DFT results

With SevenNet-l3i5 (machine-learned potential), we obtain for Sc4GeO8 [C2/m] a volume per atom of 12 Å³ per atom.
Calculations on Ti2GeC [R3m] with r²SCAN+SOC yield a density of states within about 0.2 eV of the Fermi energy of 0.437 states/eV per atom and a ⟨v_F⟩ of 4.652 10⁵ m/s.
With r²SCAN+D3(BJ), we obtain for Hf2PtS6 [P-3m1] (+2% [11-20] uniaxial strain, lateral dimensions fixed) a lowest zone-center optical phonon frequency (negative if imaginary) of 19.98 cm⁻¹.
With optB86b-vdW, we obtain for Al3BN2As2 [P3m1] a density of states within about 0.2 eV of the Fermi energy of 0.119 states/eV per atom.
Calculations on PbAl2S4 [I422] with optB88-vdW yield an incompressibility of 40 GPa.
Calculations on B3PAsSb [Imm2] (at 3 GPa) with OFR2 yield a volume per atom of 14 Å³ per atom.
Calculations on ZrPbO4 [I-4m2] (with the lattice vectors of ZrSnO4) with SCAN0 yield a theoretical E_g^dir of 4.987 eV.
Calculations on Ba2N2F [C2/c] with DFT (PBEsol) yield a volume per atom of 19 Å³ per atom.
With DFT (r2SCAN), we obtain for Ba2H3Cl [P-3m1] a D_calc of 4.204 g/cc, a mean NN distance of 2.742 angstrom, a lattice parameter along the a axis of 4.426 angstrom, a c of 7.290 angstrom and an average distance from the Cl site to its 20 nearest neighbors of 3.761 angstrom.
Calculations on SrO [P6_3/mmc] (initial symmetry P63/mmc) with DFT (r2SCAN) (remark: without LO-TO splitting) yield a highest optical phonon frequency at Γ of 323 cm⁻¹. As measured, SrO (Fm-3m) has a highest zone-centre phonon of 224 cm⁻¹.
With r²SCAN+D3(BJ), we obtain for ScGa2AlN4 [Pmm2] (remark: doubtful) a m_h* (harmonic average over directions) of 1.356 m_e.
Calculations on PdIn2 [P4/nmm] with DFT (r2SCAN) yield an E_f of -0.3 eV/atom.
With DFT (r2SCAN), we obtain for Sr2Ge [Fm-3m] an elastic tensor component C44 of 14.53 GPa, a polycrystalline Poisson's ratio ν (Hill average) of 0.236, a speed of sound (longitudinal, polycrystalline) of 3.892 km/s, a v_t (polycrystal) of 2.288 km/s and an elastic-constant Debye temperature T_D of 226.0 K.
Calculations on BiOF [P63mc] with SevenNet-l3i5+D3(BJ) (machine-learned potential) yield an E_f of -1.8 eV/atom.
Calculations on Pb4S3Te [Cmmm] with r²SCAN-L yield an E_f of -0.6 eV/atom.
Calculations on WV3C4 [P-6m2] with DFT (PBEsol) yield an E_f of -0.2 eV/atom.
Calculations on Ba2Sr2AsSe2I [P2/m] with rev-vdW-DF2 yield a v_t (polycrystal) of 2.157 km/s and an elastic-constant Debye temperature T_D of 214.8 K.
With r²SCAN+D3(BJ), we obtain for ZnBi2Te [R3m] a D_calc of 7.559 g/cc, a mean NN distance of 2.767 angstrom, a lattice parameter along the a axis of 4.344 angstrom, a c of 24.64 angstrom and an average Bi-site bond length (first coordination sphere) of 2.980 angstrom.
With HISS, we obtain for YRhIn2 [Cmcm] (remark: doubtful) a density of states within about 0.2 eV of the Fermi energy of 0.419 states/eV per atom.
With r²SCAN+D4, we obtain for KHF2 [R-3m] a volume per atom of 17 Å³ per atom. Experimentally, KHF2 (I4/mcm) has a volume of 13.68 Å³/atom (diffraction).
With r²SCAN+rVV10, we obtain for SnO [Pmn21] (+2.25% shear strain between [100] and [010]) a strain energy of 0.205 meV per atom and a shear stress σ_s of 0.150 GPa.
With hybrid DFT (HSE06), we obtain for elpasolite Cs2NaLuBr6 [Fm-3m] a theoretical band gap of 5.6 eV.
Calculations on Hf2SnSTe3Se2 [P1] with rVV10 (remark: doubtful: the cell and its end members may not have kept one structure) yield a mixing energy relative to Hf2SnSSe5 and Hf2SnSTe5 in the Cm structure of 9.355 meV per atom.
Calculations on Rh2Ni2AsP [P4mm] with DFT-LDA yield a density of states within about 0.2 eV of the Fermi energy of 0.155 states/eV per atom.